| crystal | space group | system | experiment | functional | average volume per atom [A^3/atom] |
|---|---|---|---|---|---|
| B20-type manganese monogermanide | - | - | - | SevenNet-0 (machine-learned potential) | 13.5 |
| Cd1 S3 Se1 Zn3 | R3m, No. 160 | - | - | DFT (PBEsol) | 17.4 |
| epsilon-ditungsten carbide | - | - | - | DFT (PBEsol) | 12.4 |
| Al6 Ga2 Mn1 | P$\bar{6}$2m, No. 189 | - | - | DFT (PBEsol) | 15.5 |
| Ag2 Lu1 Mg1 | P4/mmm, No. 123 | - | - | PET-OMat-S (machine-learned potential) | 20.7 |
| Cu5 Ti1 | F$\bar{4}$3m, No. 216 | under uniaxial strain of +1% in the [110] direction | - | BEEF-vdW | 13.3 |
| Co2 Fe1 Zr2 | Immm, No. 71 | - | - | EAM (force field) | 14.9 |
| double perovskite MgLa$_{2}$GeO$_{6}$ | - | biaxially strained by -2% in the (0001) plane | - | DFT (PBEsol) | 11.3 |
| Ba2 Ni3 Pt1 | R$\bar{3}$m, No. 166 | under uniaxial strain of +1% in the [0001] direction | - | HSE06 hybrid DFT | 18.7 |
| PdGe2 | C2/m | - | - | SG4 | 17.1 |
| F7 Ga1 Rb1 Sc1 | Amm2, No. 38 | under uniaxial strain of +2.4% in the [001] direction | - | HSE06 hybrid DFT | 13.9 |
| Al1 Ga2 P3 | Cm, No. 8 | Cm ordering, 39% unlike pairs | - | PET-OMat-S (machine-learned potential) | 20.9 |
| thortveitite-type In2Ge2O7 | C2/m | - | volume = 12.73 Å³/atom (300 K, diffraction) | vdW-DF-cx | 13.3 |
| phosphorus | R$\bar{3}$m, No. 166 | initial space group C2/m | P (Cmce): volume = 19.03 Å³/atom (293 K, diffraction) | rev-vdW-DF2 | 18.1 |
| silver hexafluoroantimonate | Fm$\bar{3}$m, No. 225 | - | AgSbF6 (Ia-3): volume = 14.93 Å³/atom (diffraction) | DFT (PBEsol) | 19.7 |
| Ni2 Rh1 Ru7 | P3m1, No. 156 | - | - | r2SCAN meta-GGA | 13.0 |
| Hg1 Se2 Te1 | C2/m, No. 12 | - | - | DFT-LDA | 25.4 |
| S4 Si1 Zr1 | I4$_{1}$/a, No. 88 | - | - | r2SCAN meta-GGA | 18.9 |
| rutile titanium dioxide | - | - | volume = 10.39 Å³/atom (300 K, diffraction) | GFN1-xTB (tight binding) | 9.3 |
| C$_{26}$H$_{34}$N$_{4}$ | P$\bar{1}$, No. 2 | under 2 GPa | C26H34N4 (P-1) at ambient pressure: volume = 8.30 Å³/atom (173 K, diffraction) | rVV10 | 7.2 |
| Al6 Ni1 Ru1 Ti4 | Imm2, No. 44 | - | - | r2SCAN meta-GGA | 14.9 |
| Fe1 Pd6 Sb1 | P4/mmm, No. 123 | biaxially strained by -1.5% in the (001) plane | - | DFT (PBEsol) | 14.8 |
| BaSnF6 | Fm-3m | -1.6% biaxial strain in the (111) plane | - | HSE06 hybrid DFT | 23.5 |
| Cl2 I1 K1 Li2 | I$\bar{4}$2m, No. 121 | - | - | r2SCAN meta-GGA | 26.8 |
| Ba3ScCo2O9 | P-3m1 | - | - | r2SCAN meta-GGA | 12.7 |
| Ca2 Ni1 O6 Pt1 | P$\bar{3}$m1, No. 164 | - | - | mBEEF | 12.4 |
| Ca3 La1 S4 | Cmmm, No. 65 | - | - | DFT (PBEsol) | 22.9 |
| C7 Ge2 Si3 | Amm2, No. 38 | - | - | r2SCAN+rVV10 | 13.5 |
| V3PbC | Cmcm | at 16 GPa | - | DFT (PBEsol) | 12.7 |
| Hf5AlRh4 | P4/mmm | at 6 GPa | - | DFT (PBEsol) | 16.6 |
| Al2 Ni1 Ru4 W1 | R$\bar{3}$m, No. 166 | - | - | r2SCAN meta-GGA | 13.4 |
| Ag2Cu5 | I4/mmm | started as Immm | - | SevenNet-l3i5 (machine-learned potential) | 13.6 |